compound  space group  case  method  average volume per atom [Å³/atom]  lab value
HoO(OH)  Pmn2₁  -  r²SCAN+rVV10  11.2  -
nickel beryllium gallium germanide (Ni₂BeGaGe)  P3m1  -  GGA-PBEsol  12.2  -
Sc-Cr-Be compound Sc₂CrBe₃  P6₃/mmc  spin polarisation off  r²SCAN  13.6  -
HfMoO₄(TeO₃)  P3m1  -  r²SCAN+D4  14.5  -
alpha-Mn₃O₄  -  -  r²SCAN  10.9  volume = 11.22 Å³/atom (diffraction)
Ca3Ti2Ir2O12  Pm  -  r²SCAN+rVV10  11.5  -
CsReI₂Cl₂  C2/c  -  r²SCAN  38.4  -
silver iron oxide (AgFeO₂)  I4̄m2  -  r²SCAN+U  15.2  AgFeO2 (R-3m): volume = 12.39 Å³/atom (diffraction)